First-principles data

r2SCAN+D3(BJ)-ATM run on chalcopyrite silver indium selenide finished: mean atomic volume = 27.7 Å3/atom; vs measured: volume 27.00 Å³/atom (diffraction)
PBE+D3(BJ) run on BiSbTe3 (#8) finished: mean atomic volume = 31.8 Å3/atom